ordered HgSe0.5Te0.5(11-20) surface (R3m), slab thickness = 6.7 Å by PBE+D3 -> ionization potential (IP) 4.96 eV
galena (lead sulfide), (0 0 1)-oriented surface, slab thickness = 8.8 Å by LDA -> ionization potential (IP) 4.53 eV; vs expt.: PbS (Fm-3m): ionisation energy = 5 eV (photoemission threshold)
silicon-I(0 0 1) surface, d_slab = 5.5 Å, hydrogen termination by HSE06@PBE -> ionization potential (IP) 5.80 eV
zinc-blende aluminum nitride(1 1 0) surface, slab thickness = 6.2 Å by PBE0@PBE -> ionization potential (IP) 7.07 eV; vs expt.: AlN (P63mc): ionisation energy = 9.5 eV (air-exposed epitaxial film, unchanged after sputter and anneal, synchrotron ARUPS)
BeGeAs2 (R3m), (11-20) surface, 7.6 Å film by r2SCAN -> ionization potential (IP) 5.17 eV
indium(I) iodide(0 1 0) surface (Cmcm), slab thickness = 18.6 Å by PBEsol -> ionization potential (IP) 4.54 eV
AuPS4(1 0 0) surface (I-4), slab thickness = 9.8 Å by HSEsol -> ionization potential (IP) 6.59 eV
In2CS (R3m), (11-20) surface, 5.7 Å film by LDA -> ionization potential (IP) 4.96 eV
HfSn4S10 (C2/m), atomically thin sheet, 1 ML by LDA (remark: doubtful: the k-mesh, or the interpolation on it, may be too coarse) -> ionization potential (IP) 6.83 eV
BiSb3Se2Te4 (Cm), (010) surface, 4.2 Å film by PBE+D3(BJ) -> ionization potential (IP) 4.73 eV
chromium tribromide (R-3), atomically thin sheet, 3-layer by rev-vdW-DF2 -> ionization potential (IP) 6.32 eV
In5N2As3(11-20) surface (R3m), slab thickness = 4.0 Å by PBEsol -> ionization potential (IP) 5.27 eV
AlAs, (10-10) film, about 14 Å thick, with P for the outermost As by PBE -> ionization potential (IP) 5.35 eV
In3PAsSb(1 0 0) surface (Imm2), slab thickness = 10.9 Å by WC -> ionization potential (IP) 4.58 eV
orthorhombic GeS (Pnma), sheet, 3 layers by PBE -> ionization potential (IP) 4.91 eV; vs expt.: GeS (orthorhombic layered, Pnma): ionisation energy = 5.74 eV (XPS)
marcasite-type FeSe2 (Pnnm), (010) surface, 14.5 Å film by PBEsol (remark: doubtful) -> ionization potential (IP) 4.97 eV
TiRuO4 (Cmmm), (100) surface, 6.5 Å film by r²SCAN+D3(BJ) -> ionization potential (IP) 5.82 eV
1T-platinum diselenide, atomically thin sheet, 1 ML by r²SCAN+rVV10 -> ionization potential (IP) 5.97 eV
LiBC (P63/mmc), (11-20) surface, 8.2 Å film by LDA -> ionization potential (IP) 4.84 eV
Janus SnSSe (P3m1), atomically thin sheet, 1 ML by r²SCAN+D3(BJ) (remark: doubtful) -> ionization potential (IP) 6.60 eV
sodium plumbite(0 1 0) surface (P212121), slab thickness = 6.8 Å by PBEsol -> ionization potential (IP) 3.75 eV
α-cadmium sulfate(1 0 0) surface (Pmn21), slab thickness = 6.5 Å by r²SCAN+D3(BJ) -> ionization potential (IP) 7.95 eV
ordered Hf0.75Zr0.25Se2 (C2/m), atomically thin sheet, 2-layer by LDA -> ionization potential (IP) 5.74 eV
cadmium chloride (R-3m), atomically thin sheet, 2-layer by HSE06 -> ionization potential (IP) 8.88 eV